DFT results

the learned potential PET-OMATPES, at its own relaxed structure and not DFT's predicts that monoclinic U₂C₂As in C2/m has a volume after relaxation with a machine learning potential of 17.40 Å³ per atom, a formation energy ΔEf with structures relaxed and evaluated by a machine-learned interatomic potential of -0.651 eV/atom and a formation energy with respect to competing phases, with relaxations and energies from the same ML interatomic potential of -22 meV per atom. HSE06 predicts that B2CS in Pna21 has a theoretical minimum direct band gap of 2.35 eV. r2SCAN predicts that orthorhombic NaDyTi₂O₆ in Imm2 has a formation energy per atom of -3.32 eV/atom. r²SCAN+U+rVV10 predicts that triclinic VIBr₂ in P-1 (remark: the magnetic order is undecided) has a magnetization M of 0.50 μ_B/atom. r2SCAN gives trigonal Li₃Ag₄F₅ in P-3m1 a magnetization M of 0.00 μ_B/atom. r²SCAN+rVV10 gives tetragonal LiTe in P4₂/mnm (spin-paired calculation) a volume of 29.6 Å³ per atom. r2SCAN predicts that cubic Co₆RhIr in Fm-3m has a maximum on-site magnetic moment of 2.13 Bohr magnetons, a μ0M of 1.69 T, a modulus of the electron spin polarization P(EF) of 59 % and an energetic preference for ferromagnetism over the lowest-lying alternative ordering of 151 meV per magnetic atom. PBE gives rhombohedral lead cobalt tungstate in R3 a maximum on-site magnetic moment of 2.48 Bohr magnetons and a μ0M of 0.00 T. HSE06 predicts that tetragonal KBa₄Bi₃O in I4/mcm has a theoretical band gap of 1.32 eV. r2SCAN gives rhombohedral Al₃SiO₆F in R3m a magnetization M of 0.00 μ_B/atom. r2SCAN predicts that orthorhombic UFeB₄ in Pbam has a formation energy per atom of -0.50 eV/atom. r²SCAN+rVV10 predicts that trigonal silver bismuth ditelluride in P3m1 (spin-paired calculation) has a formation energy per atom of -0.17 eV/atom. PBE linear response, mean field predicts that SrMnSi in P4/nmm (transition: Néel) has a linear-response MFA antiferromagnetic transition temperature T_N of 672 K. r²SCAN+rVV10 predicts that orthorhombic KInBr₂ in Pnma has a volume of 32.8 Å³ per atom. r²SCAN+rVV10 gives monoclinic Te₆BrCl₂ in C2/m a volume of 32.4 Å³ per atom. r2SCAN predicts that tetragonal GdFe₂B₂ in I4/mmm has a volume of 12.3 Å³ per atom. r²SCAN+rVV10 gives monoclinic PbLu₂Te₄ in C2/m a magnetization M of 0.00 μ_B/atom. r²SCAN+U predicts that orthorhombic ferrous chromate in Cmmm has a density ρ of 4.86 g/cm^3 and a density of states at the Fermi energy of 0.07 per eV per atom. r²SCAN+U, at 300 K with vibrations predicts that cubic Ac₂FeAlO₆ in Fm-3m has a mean atomic volume at T = 300 K including lattice vibrations from r2SCAN with a Hubbard U correction of 12.24 Å³ per atom. r²SCAN+D4 gives Cd(OH)2 in Pmn21 a magnetization M of 0.00 μ_B/atom. r²SCAN+U predicts that MgMn3Fe8O16 in R3m has a magnetization M of 0.54 μ_B/atom. r2SCAN gives monoclinic Ba₂Al₂ThO₇ in C2/c a volume of 15.7 Å³ per atom. r²SCAN+rVV10 gives monoclinic Cr₂TiO₆ in P2₁ a theoretical band gap of 0.00 eV. r2SCAN gives Nb6Co16Ge7 in Fm-3m a maximum on-site magnetic moment of 1.38 Bohr magnetons, a μ0M of 0.00 T, a modulus of the electron spin polarization P(EF) of 0.0 % and an energetic preference for ferromagnetism over the lowest-lying alternative ordering of -39 meV per magnetic atom. HSE06 predicts that BaF2 in P-6 has a volume of 19.8 Å³ per atom. As measured, BaF2 (Fm-3m) has a volume of 19.86 Å³/atom (diffraction). r2SCAN predicts that tetragonal TcMn₆Ir₆ in P4/m has a theoretical band gap of 0.00 eV. rev-vdW-DF2 gives SiS2 in P21/c a volume of 22.8 Å³ per atom. Experiment gives SiS2 (I-42d) a volume of 21.34 Å³/atom (diffraction). r2SCAN predicts that hexagonal PbTa₂S₃ in P-6m2 has a magnetization M of 0.00 μ_B/atom. HSE06 predicts that tetragonal TlGaF₄ in I4/mcm has a theoretical minimum direct band gap of 5.42 eV. PBE gives hexagonal Nb₂CS₂ in P6₃/mmc a magnetization M of 0.00 μ_B/atom. r2SCAN predicts that cubic potassium tetrahydroborate in Fm-3m has a volume of 12.9 Å³ per atom. As measured, KBH4 (P42/nmc) has a volume of 12.01 Å³/atom (diffraction). HSE06 gives trigonal Li₃Hf₄As₅ in P-3m1 a theoretical band gap of 0.00 eV.